Crystal, Space group, System, experimental value, Theory, Remark, Result
Sc₂In₂Al₃N₇, R3m, under biaxial strain of -1.5% in the (0001) plane, -, SevenNet-0 (machine-learned potential), -, volume 10.4 Å³/atom
Ba₃Al₂Si₂, Immm, under biaxial strain of -1% in the (001) plane, unstrained Ba3Al2Si2 (Immm): volume = 29.86 Å³/atom (diffraction), r2SCAN meta-GGA, -, volume 31.1 Å³/atom
α-Ga2O3, R-3c, "+2% biaxial strain in the (0001) plane, other dimensions held", "Ga2O3 (corundum, R-3c): highest zone-centre phonon = 686.7 cm⁻¹ (film, Raman scattering)", PET-OMat-S (machine-learned potential), without LO-TO splitting, highest zone-center phonon frequency 603 cm-1
Ni₃Sn₂Sb₂, C2/m, -, -, DFT (PBE), -, density of states within about 0.2 eV of the Fermi level 0.423 states/eV per atom